DFT results

formula	space group	system	lab value	method	result
NaCl-type NpAs	-	-	a = 5.822 Å (diffraction)	DFT (PBEsol)	lattice parameter a 5.707 Å; mass per unit volume 11.15 g/cc; average nearest-neighbor distance ⟨d_NN⟩ 2.853 Å
Sn2Se3	R-3	-	-	DFT (r2SCAN)	mass per unit volume 5.464 g/cc; average nearest-neighbor distance ⟨d_NN⟩ 2.783 Å; lattice parameter a 6.858 Å; c 21.24 Å; ⟨d_NN⟩ (Sn site, 6-fold coordination) 2.842 Å
Nb5V2	I4/mmm, No. 139	-3.6% biaxial strain in the (001) plane	-	DFT (PBEsol)	strain energy 39.12 meV atom⁻¹; average in-plane stress (σ_xx + σ_yy)/2 (tensile > 0) -10.66 GPa
MgRhCo2C	P4/mmm, No. 123	-	-	DFT (PBEsol)	lattice parameter a 3.749 Å; c 4.002 Å; mass per unit volume 7.588 g/cc; average nearest-neighbor distance ⟨d_NN⟩ 2.055 Å; minimum distance from C to its nearest neighbors 1.875 Å; first-shell C bond distance (max.) 2.001 Å